Calculated properties

Formula  Symmetry  System  measured  Method  Remark  Result
2H-tin disulfide  P-3m1, no. 164  two-dimensional crystal, 1L  -  PBE+D3(BJ)  -  formation energy from the elements -0.45 eV per atom
In2Al3As5  C2, no. 5  -  -  GGA-PBEsol  doubtful  V/N 24.8 Å³ per atom
ZrTi2O(100) surface  Cmmm, no. 65  9.3 Å thick film  -  GGA-PBE  -  near-Fermi-level density of states (DOS, window half-width ≈ 0.2 eV) 0.972 states/eV per atom
WMoS2Te2  Cm, no. 8  -  -  PBE+D3(BJ)  -  V/N 20.5 Å³ per atom
Nb  -  (001) film, about 10 Å thick  -  GGA-PBEsol  -  near-Fermi-level density of states (DOS, window half-width ≈ 0.2 eV) 1.034 states/eV per atom
rock-salt ZrN  Fm-3m  neutral Zr vacancy, 32-atom cell, N-rich  -  GGA-PBEsol  doubtful  defect formation energy -0.30 eV
InGaSSe  Cm, no. 8  -  -  PBE+D3(BJ)  -  a-axis length 19.59 Å; b-axis length 3.813 Å; cell parameter along the c axis 13.23 Å; ρ 4.846 g/cm³; mean nearest-neighbor separation 2.459 Å; ∠(a, c) of the conventional cell 124.9 degrees
hcp iron(0001) surface  P6_3/mmc, no. 194  9.6 Å thick film  bulk Fe (Im-3m): band gap 0 eV (a metal, no gap)  GGA-PBE  doubtful  calculated band gap 0.00 eV
wurtzite cadmium telluride(11-20) surface  -  13.8 Å thick film  -  r²SCAN  -  mean nearest-neighbor separation 2.801 Å; separation of the film's two opposite outermost atomic planes 11.99 Å; minimum atomic pair distance r_min 2.765 Å
TiNbC  P3m1  (11-20) surface, 4.6 Å film  -  r²SCAN  -  near-Fermi-level density of states (DOS, window half-width ≈ 0.2 eV) 0.655 states/eV per atom
Ti2AlN  P63/mmc  Ga substituting for Al, 25% Ga  -  WC  -  near-Fermi-level density of states (DOS, window half-width ≈ 0.4 eV) 0.441 states/eV per atom
Y2AlGaO6  R3, no. 146  -  -  WC  -  calculated band gap 4.96 eV
Ga2AlAs2Sb(11-20) surface  P3m1, no. 156  10.4 Å thick film  -  rSCAN  -  calculated lowest direct bandgap 1.153 eV
LiYAlSi2(100) surface  Imm2, no. 44  8.1 Å thick film  -  GGA-PBEsol  doubtful  near-Fermi-level density of states (DOS, window half-width ≈ 0.2 eV) 0.319 states/eV per atom
Pt2PbO4  P-1  Sn substituting for Pt (site 3 of 4), 1 in 8  -  PET-OMat-S (machine-learned potential)  -  substitutional energy -0.94 eV
Pd2TeS3  P2_1, no. 4  -  -  PW91  doubtful: it includes the strain energy of another functional's geometry  mixing energy relative to PdTe2 and PdS2 in the Pa-3 structure 100.0 meV atom⁻¹
CrVP2  Imm2, no. 44  -  -  CHGNet 0.3.0 (machine-learned potential)  doubtful: it relaxed to a cell whose proportions differ from the given one's by over 8%  V/N 12.7 Å³ per atom
NaAgCO3  P6_3/mmc, no. 194  -  -  r²SCAN  -  formation energy from the elements -1.36 eV per atom
GeSi2  P3m1  neutral Li interstitial, 24-atom cell, Ge-rich  -  r²SCAN  doubtful: it includes the strain energy of another functional's geometry  defect formation energy 0.56 eV
Au2Ag  Immm  neutral Ag vacancy, 27-atom cell  -  GGA-PBEsol  -  mean radial shift ⟨Δr⟩ of the defect's first neighbours (negative if inward) -0.041 Å; maximum host-atom displacement Δr_max 0.054 Å
BiInSb2Te6  Cm, no. 8  two-dimensional crystal, 2 ML  -  r2SCAN+rVV10  doubtful  ionization potential (IP) 4.88 eV
Fe2Pt3Pd3  P4mm, no. 99  Cu_Fe center (next to 8 Pd and 4 Pt), Cu doping level: 25%  -  r²SCAN  -  near-Fermi-level density of states (DOS, window half-width ≈ 0.4 eV) 0.760 states/eV per atom; spin polarization around the Fermi energy -23.70 %; net μ_spin per cell 14.4 μ_B; maximum local spin moment 3.516 μ_B
Y4TiNi3O12  P-1, no. 2  -  -  r2SCAN+rVV10  -  near-Fermi-level density of states (DOS, window half-width ≈ 0.4 eV) 0.094 states/eV per atom; spin polarization around the Fermi energy 79.44 %; maximum local spin moment 1.503 μ_B
CdI2-type tin diselenide  -  two-dimensional crystal, 3 ML  SnSe2 (P-3m1): band gap 1.03 eV (n-type)  HSE06@PBE  -  calculated band gap 1.23 eV